* In$_{2}$ScYN$_{4}$ (P4mm), -1% uniaxial strain along [001]: r2SCAN volume 12.9 Å³ per atom
* Zn2STe (R3m): PBEsol+U volume 22.7 Å³ per atom
* Al1 Ga1 In4 N6 (Pm): HSE06 volume 13.8 Å³ per atom
* NiSrSi$_{2}$ (R$\bar{3}$m): HSE06 volume 19.0 Å³ per atom
* ZnGa4P4S (R3m), +1.5% biaxial strain in the (11-20) plane: MACE-MPA-0 (machine-learned potential) volume 21.2 Å³ per atom
* Cu$_{2}$SiS$_{2}$Te (Imm2), at 8 GPa: LDA volume 17.7 Å³ per atom
* CaIrRuSi2 (I-4m2): PBEsol volume 16.5 Å³ per atom
* RbCsHCl (R3m), -0.8% biaxial strain in the (0001) plane: r2SCAN volume 34.5 Å³ per atom
* Pb$_{3}$NbTi$_{2}$Mg$_{6}$ (C2/m): MACE-MPA-0 (machine-learned potential) volume 20.9 Å³ per atom
* ordered CaZn$_{0.5}$Cd$_{0.5}$Si (C2/m): HSE06 volume 22.6 Å³ per atom
* TiWCN (R3m), at 7.5 GPa: PET-OMat-S (machine-learned potential) volume 9.9 Å³ per atom
* GaNiNb$_{6}$ (Pm$\bar{3}$): SOGGA volume 16.2 Å³ per atom
* Ba2AsI (R-3m): PET-MAD-S 1.6 (machine-learned potential) volume 42.1 Å³ per atom
* CO$_{2}$ (Pnma), at 1 GPa: r2SCAN+D3(BJ)-ATM volume 13.0 Å³ per atom [experiment: CO2 (Pa-3) at ambient pressure: volume 14.82 Å³/atom (150 K, diffraction)]
* AgAu$_{4}$Ti (C2/m): r2SCAN volume 17.2 Å³ per atom
* ordered GeS$_{0.2}$Se$_{0.4}$Te$_{0.4}$ (R3m), +1% biaxial strain in the (0001) plane: PET-OMat-S (machine-learned potential) volume 25.2 Å³ per atom
* AuPdCa$_{2}$ (Fm$\bar{3}$m), -1% biaxial strain in the (110) plane: SOGGA volume 21.4 Å³ per atom
* GaKGeSeS$_{3}$ (P1): PBEsol volume 27.2 Å³ per atom
* LaCN$_{2}$F (P2$_{1}$/m): r2SCAN volume 13.5 Å³ per atom
* InGaAl2AsPSb2 (P1): PBEsol volume 26.3 Å³ per atom
* HgPb$_{6}$Se$_{7}$ (I4/mmm): r2SCAN volume 28.8 Å³ per atom
* TbSCl (P4/nmm): PBEsol+U volume 20.5 Å³ per atom
* Ga2AlP2As (Cm), +1.6% uniaxial strain along [100]: r2SCAN volume 21.3 Å³ per atom
* Ru2Rh4InGa5 (I4/mmm): PBEsol volume 13.9 Å³ per atom